Calculated properties

## TiMo₃N₄ in P6̄m2, no. 187
PET-OMat-S (machine-learned potential) results
lowest optical phonon at the zone centre (negative if imaginary): 117.3 cm⁻¹

## lead diselenite (PbSe₂O₅) in P2₁/c, no. 14, ε_[010] = -1%, uniaxial
PBE results
computed smallest direct gap: 3.255 eV

## MgZnAl₄O₈ in F4̄3m, no. 216
rSCAN results
remark: doubtful: it includes the strain energy of another functional's geometry
formation energy: -3.07 eV/atom

## BiSb₃SeTe₅ in R3m, no. 160, ε_[11̄00] = -3%, uniaxial
PBE+D3(BJ) results
energy relative to the unstrained cell: 4.640 meV/atom
uniaxial stress, positive in tension: -1.575 GPa

## Pb₂WMoO₈ in I4̄, no. 82, (100) plane strained biaxially by +3%, remaining dimensions unchanged
PBE results
remark: doubtful
hole mass (harmonic mean over directions): 1.706 m_e

## β-PbO in Pbcm, started as Pca21
optB88-vdW results
volume: 20.1 Å³/atom
lab value: volume = 19.22 Å³/atom (diffraction)

## WMoS4 in P-3m1
GFN1-xTB (tight binding) results
remark: doubtful: it relaxed to a cell whose proportions differ from the given one's by over 8%
volume: 17.3 Å³/atom

## cubic argentous oxide
PBEsol results
volume: 17.5 Å³/atom
lab value: volume = 17.50 Å³/atom (diffraction)

## CrMoN₂ in R3̄m, no. 166
r2SCAN results
remark: not the ground state
density of states within about 0.2 eV of the Fermi level: 0.430 states/eV per atom
mean Fermi velocity: 4.803 10⁵ m/s
spin polarisation near the Fermi level: 29.88 %
largest spin moment on one atom: 2.776 μB

## Sn₃Ge₅Si₄ in P3m1, no. 156
PET-MAD-S 1.6 (machine-learned potential) results
shear modulus (Hill average): 35.47 GPa
Young's modulus (Hill average): 89.46 GPa
elastic constant C11: 110.9 GPa
elastic constant C12: 42.08 GPa
elastic constant C13: 29.63 GPa
elastic constant C33: 137.9 GPa

## Ce₂YScO₆ in P3m1, no. 156
SevenNet-0 (machine-learned potential) results
lowest optical phonon at the zone centre (negative if imaginary): 59.27 cm⁻¹

## AlBN₂ in P3m1, no. 156, (0001)-plane biaxial strain: -2%
PBE results
electron effective mass: 0.50 m_e

## hcp thulium in P6₃/mmc, no. 194, uniaxial strain ∥ [112̄0]: -3%, transverse dimensions constant
PBE results
density of states within about 0.2 eV of the Fermi level: 10.92 states/eV per atom
mean Fermi velocity: 0.353 10⁵ m/s
spin polarisation near the Fermi level: -91.63 %
largest spin moment on one atom: 1.214 μB
lab value: unstrained Tm (hexagonal, P63/mmc): ordered moment = 7 μB (for Tm, neutron diffraction)

## AlSc₂GaN₄ in C2/m, no. 12
PBEsol results
formation energy: -1.38 eV/atom

## antimony tritelluride (Sb₂Te₃) in R3̄m, no. 166
rev-vdW-DF2 results
elastic constant C44: 28.58 GPa

## Al5PAs3Sb in Imm2, +2.4% biaxial strain in the (001) plane, other dimensions held
GFN1-xTB (tight binding) results
energy relative to the unstrained cell: 11.10 meV/atom
mean in-plane stress, positive in tension: 3.091 GPa

## Ga₃AlSbPAs₂ in Pm, no. 6, (001)-plane biaxial strain: -0.75%
PBE0@PBE results
computed smallest direct gap: 1.893 eV

## Si₂GeO₆ in C2, no. 5, ε_[010] = +1%, uniaxial
PBE results
computed band gap: 4.66 eV

## Mg2CdZn2S5 in Imm2
PBEsol results
transverse speed of sound in a polycrystal: 2.561 km/s
elastic Debye temperature: 307.8 K

## YAl₃N₄ in C2/m, no. 12, with the lattice vectors of YSc₃N₄
PBE results
hole mass (harmonic mean over directions): 0.404 m_e

## hafnium vanadate (HfV₂O₇) in Pa3̄, no. 205, (111) plane strained biaxially by +2.4%, remaining dimensions unchanged
PBEsol results
mean distance to the nearest neighbour: 1.748 Å
shortest distance from V to its first shell of neighbours: 1.702 Å
longest distance from V to its first shell of neighbours: 1.766 Å

## wurtzite gallium(III) arsenide
PBEsol+D3 results
volume: 22.8 Å³/atom
lab value: GaAs (F-43m): volume = 22.59 Å³/atom (diffraction)

## Li₂HCl in R3̄m, no. 166, uniaxial strain ∥ [11̄00]: +3%, transverse dimensions constant
PBE0@PBE results
computed smallest direct gap: 5.641 eV

## Pb₂BiNbO₆ in P4/mmm, no. 123, under an applied pressure of 6 GPa
LDA results
computed band gap: 0.00 eV

## YSc₂GaN₄ in R3m, no. 160
PET-MAD-S 1.6+D3(BJ) (machine-learned potential) results
bulk modulus: 195 GPa

## rock-salt lanthanum mononitride, ε_[001] = +1.2%, uniaxial
r²SCAN+rVV10 results
volume: 18.6 Å³/atom
lab value: unstrained LaN (Fm-3m): volume = 18.50 Å³/atom (diffraction)

## Cs2NaBiF6 in P4/mmm
PET-MAD-S 1.6 (machine-learned potential) results
volume: 19.7 Å³/atom
lab value: Cs2NaBiF6 (Fm-3m): volume = 19.40 Å³/atom (diffraction)

## MnPtSb in P4̄3m, no. 215
LDA results
remark: doubtful: it includes the strain energy of another functional's geometry
energy relative to the F-43m order: 226.0 meV/atom

## Bi₂FeAlO₆ in R3, no. 146, (0001)-plane biaxial strain: -1%
PBE+U results
remark: not the ground state
largest spin moment on one atom: 4.115 μB

## PtNiGeSi in Pmn2₁, no. 31
PET-OMat-S (machine-learned potential) results
bulk modulus: 147 GPa

## InAlSn₂O₆ in R3, no. 146
PBEsol results
computed band gap: 1.15 eV

## TiTa₂Si₆ in C222, no. 21, uniaxial strain ∥ [010]: -3%, transverse dimensions constant
PBE results
mean distance to the nearest neighbour: 2.560 Å
shortest distance from Si to its first shell of neighbours: 2.538 Å
longest distance from Si to its first shell of neighbours: 2.809 Å